Computed values

DFT (r2SCAN) predicts that monoclinic Sc₅O₆ (space group C2/m) has a formation energy of -3.42 eV per atom.

hybrid DFT (HSE06) gives orthorhombic Sm₄O₄Se₃ (space group Amm2) (remark: 4f levels left out) a computed bandgap energy of 2.14 eV. In experiments on it, the optical gap is 1.9 eV (roughly, at an unstated temperature, by diffuse reflectance).